Calculated properties

HSE06 gives CsNa2Sb (Fm-3m) a formation energy of -0.43 eV per atom.
r2SCAN predicts that Al3Si (Pm-3m) (on the lattice of Al3Ge) has a resistivity at 300 K of 7.8 μΩ cm.
EAM (force field) gives TiPtAuCu (I-4m2) an elastic constant C44 of 64.75 GPa, a Poisson's ratio (Hill average) of 0.385, a longitudinal speed of sound in a polycrystal of 4.038 km/s, a transverse speed of sound in a polycrystal of 1.746 km/s and an elastic Debye temperature of 237.6 K.
TASK predicts that Li2TaNbO6 (Amm2) (+1% biaxial strain parallel to (001)) has a calculated smallest direct gap of 4.618 eV.
r2SCAN gives zinc telluride (I4/m) (remark: without LO-TO splitting) a highest zone-center phonon frequency of 207 cm⁻¹. Experiment gives ZnTe (F-43m) a highest zone-centre phonon of 176.8 cm⁻¹ (inelastic neutron scattering at room temperature).
PBEsol gives ZrAuCu4 (F-43m) (-1.6% biaxial strain in the (111) plane) (remark: without LO-TO splitting) a highest zone-center phonon frequency of 353 cm⁻¹.
HSE06 predicts that Mo3WN2 (Pmm2) (+1% axial strain in the [001] direction) has a volume of 11.8 Å³ per atom.
HSE06+D3 gives Zn2Al2Se3Te2 (P-3m1) a calculated smallest direct gap of 1.550 eV.
PET-MAD-S 1.6 (machine-learned potential) gives SrMg2As2 (I4/mmm) a lowest optical phonon at the zone centre (negative if imaginary) of 43.49 cm⁻¹.
LDA gives WC-type molybdenum mononitride (P-6m2) (+3.6% shear deformation between [11-20] and [0001]) a density of states within about 0.2 eV of the Fermi level of 0.533 states/eV per atom, a mean Fermi velocity of 6.215 10⁵ m/s, an energy relative to the unstrained cell of 4.938 meV/atom and a shear stress of 4.845 GPa.
PET-MAD-S 1.6 (machine-learned potential) predicts that Cd4Zn3S5Te2 (R3m) (at 1.5 GPa) has a volume of 24.6 Å³ per atom.
MS2 gives LuCu2 (Fd-3m) a density of states within about 0.2 eV of the Fermi level of 0.717 states/eV per atom.
r2SCAN gives zinc-blende SiGe (F-43m) (+3% shear strain between [001] and [110]) a mean distance to the nearest neighbour of 2.384 Å, a shortest distance from Si to its first shell of neighbours of 2.384 Å and a longest distance from Si to its first shell of neighbours of 2.418 Å.
r2SCAN predicts that TaVB4 (P6/mmm) has a bulk modulus of 303 GPa.
PET-MAD-S 1.6 (machine-learned potential) gives Mg6SiAl (P4/mmm) (remark: without LO-TO splitting) a highest zone-center phonon frequency of 287 cm⁻¹.
HSE06 gives Rb2TeBr3Cl3 (Cm) a calculated band gap of 2.81 eV.
r²SCAN+SOC predicts that MgSc2Pd3 (P4/mmm) (at 10 GPa) (remark: doubtful) has a density of states within about 0.2 eV of the Fermi level of 0.443 states/eV per atom.
rigid-ion Morse (force field) predicts that Mg2NiO3 (Immm) ([100] axis strained by -1.5%, remaining dimensions unchanged) has a highest zone-centre vibration of the computed cell of 716.6 cm⁻¹, an energy relative to the unstrained cell of 2.185 meV/atom and a uniaxial stress, positive in tension of -5.050 GPa.
r2SCAN gives BiGaSeO6 (P312) (using the BiGaTeO6 cell parameters) a mean distance to the nearest neighbour of 1.923 Å and a mean distance from the Se site to its 6 nearest neighbours of 1.836 Å.
HSE06 predicts that VSnO2 (R-3m) (remark: without LO-TO splitting) has a highest zone-center phonon frequency of 599 cm⁻¹.
r2SCAN gives Sr2IrZn (R3m) a density of 5.494 g/cm³, a mean distance to the nearest neighbour of 2.850 Å, a lattice constant a of 4.348 Å, a lattice constant c of 23.97 Å and a mean distance from the Ir site to its 3 nearest neighbours of 2.510 Å.
PBEsol predicts that K2NaLiZn2Te4 (C222) has a bulk modulus of 22 GPa.
PBEsol+D3(BJ) gives SnSiO4 (I-4) (at 7.5 GPa) a volume of 12.0 Å³ per atom.
PET-MAD-S 1.6 (machine-learned potential) gives MgHg4Se5 (R3m) (on the lattice of MgCd4Se5) (remark: without LO-TO splitting) a highest zone-center phonon frequency of 302 cm⁻¹.
PBEsol+DMFT gives Ir2RhAl3 (Cmmm) (-1% biaxial strain parallel to (001)) a calculated band gap of 0.00 eV.
LDA gives ZrTiAu8 (P4/m) (remark: doubtful) a density of states within about 0.2 eV of the Fermi level of 0.543 states/eV per atom.
RPA@r²SCAN gives KTlS2 (P-6m2) a formation energy of -0.77 eV per atom.
PBEsol gives HgZnSe2 (Pmc2_1) a shear modulus (Hill average) of 19.41 GPa, a Young's modulus (Hill average) of 52.25 GPa, a Poisson's ratio (Hill average) of 0.346, a longitudinal speed of sound in a polycrystal of 3.450 km/s, a transverse speed of sound in a polycrystal of 1.673 km/s and an elastic Debye temperature of 190.5 K.
MS-B86bl gives CaY2Pt3 (P4/mmm) a volume of 21.4 Å³ per atom.
HSE06 gives wurtzite magnesium selenide ([1-100] axis strained by +2.25%, remaining dimensions unchanged) a calculated band gap of 3.49 eV. As measured, unstrained MgSe (zincblende, F-43m) has a band gap of 4.0 eV.
rev-vdW-DF2 gives Sb2S2Te (C2/m) (remark: doubtful) a hole mass (harmonic mean over directions) of 0.675 m_e.
r2SCAN gives body-centered cubic sodium (-0.75% biaxial strain parallel to (111)) a resistivity at 300 K of 3.0 μΩ cm. Measurements on unstrained Na (bcc, Im-3m) find a resistivity of 4.27 μΩ cm (273 K).